Computed values

According to an optimally tuned hybrid (PBE-based), magnesium fluorosilicate (MgSiF6) (R-3) has a calculated direct–fundamental bandgap difference (optimally tuned hybrid functional) of 0.00 eV, a SR exact-exchange weight from optimal tuning of 48.6 % and a mean-square spread of the Wannier orbital chosen for optimal tuning of 0.53 Å². Experiment gives CeO2 (Fm-3m) a volume of 13.20 Å³/atom (diffraction). At the DFT (r2SCAN) level, ceria (cerium dioxide) shows a V/N of 13.4 Å^3/atom. At the DFT (PBE) level, Be3SiB2 (Pn-3m) shows a V/N of 8.6 Å^3/atom. At the r2SCAN+U+V (U and V by linear response) level, NaV2F6 (P42/mnm) (element: V) shows a largest magnetic moment on any atom calculated with r2SCAN+U+V of 2.27 Bohr magnetons. At the DFT (r2SCAN) level, D022 Pd3V (I4/mmm) shows a density of 10.60 g/cc, an energy above the convex hull of competing phases of -9 meV atom⁻¹, an atomization energy per atom of 4.52 eV/atom and a Fermi-level density of states of 0.72 per eV per atom. According to hybrid DFT (HSE06), NaRbO (Cmcm) has a calculated band-gap energy of 2.46 eV. At the DFT (r2SCAN) level, RhLi7 (Cmm2) shows a density of 1.95 g/cc, an atomization energy per atom of 2.07 eV/atom and a Fermi-level density of states of 0.36 per eV per atom. At the DFT (PBE) level, Mn2KF6 (Fm-3m) shows a largest site-resolved magnetic moment of 3.77 Bohr magnetons, a magnetization of 0.79 T, a magnitude of the spin polarization at the Fermi level of 100 % and a ferromagnetic stabilization energy relative to the lowest competing magnetic order of 33 meV per magnetic atom. At the DFT (r2SCAN) level, Pb2Rh3Se2 (R-3m) shows a V/N of 20.1 Å^3/atom. According to DFT (r2SCAN), NiLuGe2 (Cmcm) has a modulus of elasticity in shear of 35 GPa and a Young modulus of 94 GPa. At the DFT (r2SCAN) level, La2Fe2Si2C (C2/m) shows a ΔH_f of -0.50 eV/atom. At the r2SCAN+rVV10 level, Ba2RbBr5 (I4/mcm) shows a density of 4.50 g/cc, an energy above the convex hull of competing phases of 31 meV atom⁻¹ and an atomization energy per atom of 3.97 eV/atom. According to DFT (r2SCAN), NaSrRu4Ge4 (F222) has a ΔH_f of -0.35 eV/atom. In the lab, MoTe2 (P63/mmc) shows a density of 7.7 g/cm³ (hexagonal, 298 K). According to r2SCAN+D4, 2H-molybdenum ditelluride (P63/mmc) has a density of 7.51 g/cc and an energy above the convex hull of competing phases of -80 meV atom⁻¹. According to DFT (PBE), Zn3Li4O5 (I-4m2) has a density of 4.07 g/cc, an energy above the convex hull of competing phases of 34 meV atom⁻¹ and an atomization energy per atom of 3.73 eV/atom. At the DFT (r2SCAN) level, Ga6FeLa2 (Fm-3m) shows a magnetic moment per atom of 0.28 Bohr magnetons per atom. According to hybrid DFT (HSE06), Ra3TiS5 (I4/mcm) has a calculated direct band gap of 2.44 eV. At the r2SCAN+rVV10 level, Rb3TlAsTe4 (P3) (remark: the crystal is unstable) shows an energy liberated on incorporation of O2 of 6.53 eV per molecule. According to DFT (r2SCAN), FeMnCaGe2 (I-4m2) has a ΔH_f of -0.38 eV/atom. At the r2SCAN+rVV10 level, InCuRb2Cl6 (Fmm2) shows a magnetic moment per atom of 0.00 Bohr magnetons per atom. At the r2SCAN+rVV10 level, SnNaP (P63mc) shows a magnetic moment per atom of 0.00 Bohr magnetons per atom. At the DFT (r2SCAN) level, IrF5 (Cmc21) shows a V/N of 16.2 Å^3/atom. According to DFT (r2SCAN), InCo4As3 (Imm2) has a magnetic moment per atom of 0.00 Bohr magnetons per atom. At the r2SCAN+rVV10 level, Tl2SeO3 (P-3m1) shows a magnetic moment per atom of 0.00 Bohr magnetons per atom.